Computed values

crystal & space group & case & lab value & theory & remark & result \\
\hline
ZrRuN₂ & R-3m & - & - & GGA-PBEsol & - & atomic volume 10.3 Å3/atom \\
HfNb & R-3m & on the lattice of TiNb & - & GGA-PBE & - & density of states within about 0.2 eV of the Fermi energy 1.298 states/eV per atom; average band velocity magnitude at E_F 5.377 10⁵ m/s \\
HfTi2SiO8 & Pm & +3% uniaxial strain along [010] & - & GLLB-SC & - & directionally averaged hole effective mass (harmonic mean) 2.238 m0 \\
Li2NiCl4 & Cmmm & - & - & GGA-PBEsol & - & formation energy -1.36 eV/atom \\
MnFePtNi5 & Pmmm & - & - & DFT-LDA & - & total magnetic moment per atom 1.16 μB/atom \\
B₂NP & Cmm2 & at a pressure of 1 GPa & - & PBE+D3(BJ) & - & effective mass of electrons 0.42 m0 \\
Mg2CdIn2SiO8 & Cm & -0.8% biaxial strain in the (001) plane & - & r²SCAN & - & computed energy gap 2.02 eV \\
HfSnS₄ & I-4 & - & - & MACE-MPA-0 (machine-learned potential) & - & frequency of the lowest Γ-point optical mode (negative values denote imaginary frequencies) 59.43 cm^-1 \\
PbGeSi₁₄ & P-4m2 & - & - & rSCAN & doubtful: it includes the strain energy of another functional's geometry & formation energy 0.10 eV/atom \\
Ba₂ScNbO₆ & Pmm2 & - & - & WC & - & effective mass of electrons 0.81 m0 \\
HfC & P6₃/mmc & - & - & rVV10 & - & density of states within about 0.2 eV of the Fermi energy 0.086 states/eV per atom \\
KBi₂ & Fd-3m & - & - & MACE-MPA-0 (machine-learned potential) & - & K_0 26 GPa \\
Co₂GeSi & P2₁ & +1% (001) biaxial strain, out-of-plane dimension fixed & - & GGA-PBEsol & - & strain energy 3.134 meV atom⁻¹; average in-plane normal stress (+ tensile, − compressive) 4.635 GPa \\
L12 FeCu₃ & - & - & - & GGA-PBE & not the ground state & Debye temperature (elastic) 255.9 K \\
PbRuO₄ & P-42₁m & -3% biaxial strain parallel to (100) & - & GGA-PBE & - & computed energy gap 0.00 eV \\
Cd₃MnO₄ & Pm-3m & ε = -4.5% along [001], all other strain components zero & - & GGA-PBEsol & - & average distance from each atom to its closest neighbor 2.217 angstrom; min. Cd–1NN distance 2.217 angstrom; largest Cd–ligand distance in the first coordination shell 2.322 angstrom \\
Li₂RhPtGa₄ & R-3m & - & - & optB88-vdW & - & density of states within about 0.2 eV of the Fermi energy 0.316 states/eV per atom \\
In₅Ga₃Te₈ & C2 & - & - & r²SCAN & - & formation energy -0.36 eV/atom \\
TiWO5 & Pmn21 & +0.75% biaxial strain in the (100) plane & - & PET-OMat-S (machine-learned potential) & - & atomic volume 13.7 Å3/atom \\
Sr₂VSnS₆ & P-3m1 & at a pressure of 6 GPa & - & LAK & - & highest spin moment of any atom 1.062 μB \\
Zr3Sn3N8 & R-3m & - & - & PET-OMat-S (machine-learned potential) & - & frequency of the lowest Γ-point optical mode (negative values denote imaginary frequencies) 83.77 cm^-1 \\
ScGa₂AlO₆ & R3 & - & - & SevenNet-l3i5 (machine-learned potential) & - & atomic volume 10.1 Å3/atom \\
orthorhombic BaCl₂ & Pnma & - & density = 3.9 g/cm³ (298 K), a = 7.878, b = 4.731, c = 9.415 Å (diffraction, on the paper's own axes) & PBE+D3(BJ) & - & ρ 3.981 g/cc; average distance from each atom to its closest neighbor 3.103 angstrom; unit-cell edge length a 7.828 angstrom; cell parameter along the b axis 4.718 angstrom; unit cell dimension c 9.408 angstrom; d_min(Ba–any atom) 3.055 angstrom \\
SnSSe & C2/m & - & - & GGA-PBE & doubtful: it includes the strain energy of another functional's geometry & formation energy -0.29 eV/atom \\